Q: What does PBE+D3 give for MgO in Fm-3m?
A: The static permittivity is 10.1.
Experiment gives it a static permittivity of 9.7 (298 K).

Task: estimate the r2SCAN+rVV10, with HSE06's ε∞ result for CdCl2-type CoCl2 in R-3m, No. 166.
Answer: static permittivity 5.4

Task: estimate the revPBE+D3 result for scheelite SrWO4 in I41/a, No. 88.
Answer: static permittivity 9.3
In the lab, it shows a static permittivity of 7.9 (ceramic, microwave frequency).

Task: estimate the r2SCANh result for rock-salt NaBr.
Answer: static permittivity 6.1
In the lab, NaBr (Fm-3m) shows a static permittivity of 5.99 (NaCl structure).

Q: What does HSEsol give for diamond-cubic Ge in Fd-3m?
A: The static permittivity is 15.4.
In experiments on it, the static permittivity is 16.3 (single crystal, 293 K, at 1 kHz).

Task: estimate the revPBE result for columbite CoNb2O6.
Answer: static permittivity 33.8
Measurements on it find a static permittivity of 22 (ceramic, at 6.7 GHz).

Q: What does GGA-PBE give for Si?
A: The static permittivity is 13.0.
In experiments on Si (Fd-3m), the static permittivity is 11.8 (298 K).

Task: estimate the r²SCAN result for celestine (SrSO4) in Pnma, No. 62.
Answer: static permittivity 15.5
In experiments on it, the static permittivity is 11.5.

Q: What does LDA give for Ag2Mo2O7 (silver molybdenum oxide) in P-1, No. 2?
A: The static permittivity is 19.1.
Measurements on it find a static permittivity of 13.3 (ceramic, microwave frequency, sintered at 460 °C).

Task: estimate the PBE+D3 result for wulfenite (PbMoO4) in I41/a, No. 88 (remark: D3 may have made this false).
Answer: static permittivity 26.8
Measurements on it find a static permittivity of 34 (along a).

Task: estimate the r2SCANh result for rock-salt AgCl.
Answer: static permittivity 10.9
Measurements on it find a static permittivity of 11.2 (298 K, at 1 MHz).

Q: What does HSE give for ilmenite NiTiO3?
A: The static permittivity is 18.8.
As measured, it has a static permittivity of 17.1 (powder, impedance spectroscopy at 1 kHz).

Q: What does HSE06+D3 give for rhombohedral B4C?
A: The static permittivity is 8.1.
When it is measured, the static permittivity is 10 (rhombohedral).

Task: estimate the RPBE result for B1 N1 in F-43m, No. 216.
Answer: static permittivity 7.1
As measured, B1 N1 (F-43m) has a static permittivity of 7.1 (zincblende).

Task: estimate the GGA-PBEsol result for Mg1 O5 Te2 in Pbcn, No. 60.
Answer: static permittivity 16.2
Experimentally, it has a static permittivity of 10.5 (ceramic, at 5.3 GHz).

Task: estimate the PBE0 result for B2 Mg3 O6 in Pnnm, No. 58.
Answer: static permittivity 7.2
Measurements on it find a static permittivity of 7.2 (powder, microwave dielectric measurement).

Task: estimate the HSEsol result for Ba1 Ga2 O8 Si2 in C2/c, No. 15.
Answer: static permittivity 7.9
Measurements on Ba1 Ga2 O8 Si2 (phase not stated) find a static permittivity of 7.6 (ceramic, microwave frequency).

Q: What does r²SCAN give for cubic diamond (C)?
A: The static permittivity is 5.8.
Measurements on it find a static permittivity of 5.5 (diamond, 298 K).

Q: What does LDA give for scheelite LiGdF4?
A: The static permittivity is 8.3.

Task: estimate the r2SCAN+D4 result for CaTa4O11 in P6322.
Answer: static permittivity 36.8
Measurements on it find a static permittivity of 52.3 (along c, LCR meter).

Task: estimate the RPBE result for spinel CdCr2S4 in Fd-3m.
Answer: static permittivity 13.2
In experiments on it, the static permittivity is 9.66 (spinel, 79 K).

Q: What does r2SCAN+D3 give for tetragonal spinel LiZnNbO4 in P4322?
A: The static permittivity is 15.8.
In the lab, it shows a static permittivity of 15.6 (powder, microwave dielectric measurement).

Task: estimate the r²SCAN result for B1 SrO.
Answer: static permittivity 17.1
As measured, SrO (Fm-3m) has a static permittivity of 13.2 (NaCl type).

Q: What does B3LYP give for M-fergusonite SmNbO4?
A: The static permittivity is 15.7.
In the lab, it shows a static permittivity of 17.3 (polycrystal, 95.6% dense, Hakki-Coleman microwave resonator).

Q: What does HSEsol give for rock-salt LiCl in Fm-3m?
A: The static permittivity is 11.6.
As measured, LiCl (Fm-3m) has a static permittivity of 11.1.

Q: What does BLYP give for YAG (Y3Al5O12)?
A: The static permittivity is 12.9.
Experiment gives it a static permittivity of 10.6 (garnet, single crystal, microwave frequency).

Task: estimate the HSE06+D3 result for tetragonal AgGaS2.
Answer: static permittivity 8.2
In the lab, it shows a static permittivity of 8.37 (chalcopyrite).

Task: estimate the r2SCANh result for dolomite (CaMg(CO3)2).
Answer: static permittivity 7.3
In experiments on it, the static permittivity is 6.8 (dolomite, mean value for natural mineral).

Q: What does RPBE give for Nd2Ti2O7 (neodymium titanium oxide) in P21, No. 4?
A: The static permittivity is 43.9.
Experiment gives Nd2Ti2O7 (P21) a static permittivity of 36 (ceramic, microwave).

Q: What does revPBE+D3 give for orthorhombic CuGeO3?
A: The static permittivity is 9.1.